Simulation summary

[DFT (LDA)] BeZnTe₂ (R3m): atomic volume = 24.1 Å³/atom
[AM05] ordered Ga₀.₂₅Sc₀.₇₅N (C2/m) (remark: doubtful: it includes the strain energy of another functional's geometry): formation energy per atom = -1.67 eV/atom
[MACE-MPA-0 (machine-learned potential)] CsYIn₂Br₆ (R3): C11 = 12.83 GPa, C12 = 11.87 GPa, C13 = 6.54 GPa, C33 = 8.97 GPa, C44 = 2.85 GPa
[PET-OMat-S (machine-learned potential)] ordered In₀.₂₅Ga₀.₇₅P (Pm), under 6 GPa: lowest zone-center optical phonon frequency (negative if imaginary) = 43.07 1/cm
[DFT (PBEsol)] Al3AsSb2 (P3m1): transverse elastic wave velocity in the polycrystal = 2.768 km s⁻¹, Debye temperature derived from elastic moduli = 305.3 K
[PET-MAD-S 1.6 (machine-learned potential)] CuInAl₃GaO₈ (R3m), -0.5% (0001) biaxial strain: E_strained − E_unstrained = 0.492 meV per atom, mean biaxial stress (tension positive) = -1.593 GPa
[DFT (PBEsol)] Y₅P (C2/m): DOS near EF (about ±0.4 eV) = 1.243 states/eV per atom, highest Γ-point phonon frequency of the simulation cell = 343.7 1/cm
[DFT (PBEsol)] ScCu4Zn (F-43m): Poisson's ratio νH in the Hill approximation = 0.310, isotropic aggregate VP = 5.271 km s⁻¹, transverse elastic wave velocity in the polycrystal = 2.764 km s⁻¹, Debye temperature derived from elastic moduli = 388.5 K
[hybrid DFT (HSE06)] rubidium hexafluorozirconate (Fm3̄m): theoretical Eg^dir = 9.191 eV
[DFT (LDA)] ordered CaS₀.₈Se₀.₂ (I4/mmm): theoretical band gap Eg = 1.84 eV
[DFT (PBEsol)] rubidium niobate (P4mm): static εr = 29.9; vs experiment: RbNbO3 (Amm2): static permittivity = 76 (powder, 200 K, dielectric measurement)
[DFT (r2SCAN)] Cd₃Zn₂STe₄ (R3m): lowest zone-center optical phonon frequency (negative if imaginary) = 22.57 1/cm, lattice thermal conductivity (κxx + κyy + κzz)/3 at 300 K = 3.923 W m⁻¹ K⁻¹, κL (⊥ c, 300 K) = 4.414 W m⁻¹ K⁻¹, average κL at 300 K (isotopically pure) = 3.991 W m⁻¹ K⁻¹
[r2SCAN+D3(BJ)] Sb₂Se₂Te (R3̄m), shear strain of +4.5% between the [112̄0] and [0001] directions (remark: without LO-TO splitting): highest optical phonon frequency at Γ = 197 1/cm
[DFT (PBEsol)] manganese aluminum (Cmcm): DOS near EF (about ±0.2 eV) = 0.605 states/eV per atom, ⟨vF⟩ = 3.450 10⁵ m/s, spin polarization near the Fermi level = -14.77 %, largest local spin magnetic moment μ_spin = 2.410 μB; vs experiment: MnAl (τ, P4/mmm): ordered moment = 1.94 μB (for Mn)
[hybrid DFT (HSE06)] HfZrSnC (P3̄m1): formation energy per atom = -0.90 eV/atom
[hybrid DFT (HSE06)] Ba2Al4Si3Ge (P-4m2): formation energy per atom = -0.28 eV/atom